DFT results

[GGA-PBEsol] intermetallic NbGa3 in I4/mmm, no. 139, uniaxially strained by +1.6% along [001], zero transverse strain: bulk resistivity at room temperature = 25.8 μΩ cm
[rVV10] In6Te5S in Cm, no. 8: ΔHf = -0.33 eV/atom
[r²SCAN] MgCd2Te3 (magnesium cadmium telluride) in Cmc21, no. 36, -0.75% uniaxial deformation along [001]: strain energy = 0.318 meV/atom, applied uniaxial stress (σ > 0 for tension) = -0.390 GPa
[RPA@r2SCAN] MgHfN2 (magnesium hafnium nitride) in I41/amd, no. 141: ΔHf = -1.60 eV/atom
[HSE] intermetallic TiCuIn in P63/mmc, no. 194: Debye temperature (elastic) = 363.6 K
[DD-r2SCANH] rock-salt SrS, +1.6% uniaxial deformation along [111]: calculated band gap = 4.14 eV; vs experiment: unstrained SrS (Fm-3m): band gap 4.1 eV
[GGA-PBEsol] intermetallic NbRuAl in Cmcm, no. 63, lattice parameters set to ZrRuAl values: λ = 1.126, mean free path le of conduction electrons at room temperature = 2.797 nm
[SCAN+rVV10] reidite (ZrSiO4), under 5 GPa pressure: mean atomic volume = 9.6 Å³ per atom; vs experiment: ZrSiO4 (I41/a) at ambient pressure: volume 10.09 Å³/atom (diffraction)
[MACE-MPA-0 (machine-learned potential)] In2ZnHfN4 (indium zinc hafnium nitride) in Pm, no. 6: ΔHf = -0.41 eV/atom
[DD-RSH-CAM] chalcopyrite AgGaTe2, uniaxially strained by -2.25% along [110], zero transverse strain: calculated minimum vertical band gap = 1.441 eV; vs experiment: unstrained AgGaTe2 (chalcopyrite, I-42d): band gap 1.32 eV (298 K, direct)
[DFT-LDA] Au4Si (gold silicide) in I-42m, no. 121, -4.5% uniaxial deformation along [110] (remark: doubtful): strain energy = 9.018 meV/atom
[HSE] intermetallic NbRu2In in Fm-3m, no. 225, lattice parameters set to HfRu2In values (remark: doubtful): calculated band gap = 0.37 eV
[HSEsol] intermetallic CaNiAu in Imma, no. 74: N(E) within ~0.2 eV of EF = 0.281 states/eV per atom
[SevenNet-l3i5 (machine-learned potential)] Tl2ZrF6 in P-3m1: mean atomic volume = 19.3 Å³ per atom
[HISS] NiAs-type ScTe, -2% uniaxial deformation along [1-100]: N(E) within ~0.2 eV of EF = 0.465 states/eV per atom, Fermi velocity averaged over the Fermi surface = 5.107 10⁵ m/s, applied uniaxial stress (σ > 0 for tension) = -1.493 GPa
[GGA-PBEsol] LiO (lithium oxide) in P42/mnm, no. 136: calculated minimum vertical band gap = 3.482 eV; vs experiment: LiO (P63/mmc): optical gap 3.0 eV (powder, 295 K, UV/Vis diffuse reflectance)
[SCAN] RbCdSbBr3Cl3 in P1, -0.8% uniaxial strain along [100]: calculated band gap = 3.37 eV
[r²SCAN] ZnSe (zinc selenide) in P63/mmc, no. 194: volumetric mass density = 6.312 g/cm³, average nearest-neighbor distance = 2.668 angstrom, a-axis lattice constant = 3.783 angstrom, c-axis lattice parameter = 6.129 angstrom, shortest interatomic distance involving Zn = 2.668 angstrom; vs experiment: ZnSe (F-43m): density 5.27 g/cm³ (Irtran 4)
[GGA-PBEsol] intermetallic Ag3PdNi in P2/m, no. 10, under 16 GPa pressure: total magnetic moment per atom = 0.01 Bohr magnetons per atom
[N12] rock-salt LuSe in Fm-3m (remark: doubtful: it relaxed to a cell whose proportions differ from the given one's by over 8%): N(E) within ~0.4 eV of EF = 0.433 states/eV per atom, highest Γ-point phonon frequency of the simulation cell = 190.4 cm⁻¹
[r²SCAN] Ca4Pt2FeNiN2 in I4/mmm, +1.6% biaxial strain in the (001) plane: (001) out-of-plane strain = -0.502 %
[HISS+SOC] intermetallic MoCu2 in I4/mmm, no. 139: calculated band gap = 0.00 eV
[PET-OMAD-S (machine-learned potential)] intermetallic Ti3Bi in Pm-3n, no. 223: lowest ω_opt(Γ) (< 0 if imaginary) = 70.33 cm⁻¹
[B3LYP] K2BaSrI6 in C2/m: calculated band gap = 5.03 eV